Calculated properties

The (100) surface of Ti2IrSi2 [P4/mbm] (9.1 Å film) was studied in DFT-LDA, where its work function equals 4.42 eV.

A (100) film of YCo2BGe (about 7 Å thick (on the ordered crystal's own axes), with Cu for the outermost Co) was studied in DFT (PBEsol), where its density of states within about 0.2 eV of the Fermi level equals 0.709 states/eV per atom.

A two-dimensional crystal of MnSeTe [P3m1] (layer count 3) was studied in HSE06 hybrid DFT, where its calculated band gap equals 0.00 eV.

Within DFT (PBEsol), the (100) surface of ZrV2B2 [I4/mmm] (10.2 Å film) is found to have a work function of 4.22 eV.

Al4GaN3As2 [P1] was studied in MS-PBEl, where its formation energy equals -0.65 eV per atom.

Within r2SCAN meta-GGA, a (101)-oriented Ti3FeRh2 surface [P4/mmm] (11.2 Å thick) is found to have a surface energy of 2.51 J/m².

Co6HfGe4 [P-6m2] was studied in rMS-RPBEl (remark: doubtful: it includes the strain energy of another functional's geometry), where its formation energy equals -0.33 eV per atom.

Experiment gives CaZn2P2 (P-3m1) an ionisation energy of 5 eV (powder, photoelectron yield spectroscopy). Within vdW-DF2, a (10-11)-oriented CaZn2P2 surface [P-3m1] (9.2 Å thick) is found to have an ionization potential of 5.17 eV.

InAl8 [I4/mmm] was studied in r2SCAN meta-GGA, where its lattice constant a equals 8.746 Å, its lattice constant c equals 4.006 Å, its density equals 3.584 g/cm³, its mean distance to the nearest neighbour equals 2.799 Å and its shortest distance between two atoms equals 2.754 Å.

Within HSE12, Rb2CaSn2Se4 [C2/m] is found to have a calculated band gap of 1.35 eV.

A neutral Pd vacancy in PtPd2Cu9 [P4/mmm] (48-atom cell, from the pure elements) was studied in HSE06 hybrid DFT (remark: doubtful: it includes the strain energy of another functional's geometry), where its formation energy equals 1.84 eV.

A neutral Zn monovacancy (9-fold site) in MgScZn3 [P21/m] (40-atom host supercell) was studied in r2SCAN+D3(BJ), where its density of states within about 0.4 eV of the Fermi level equals 0.484 states/eV per atom.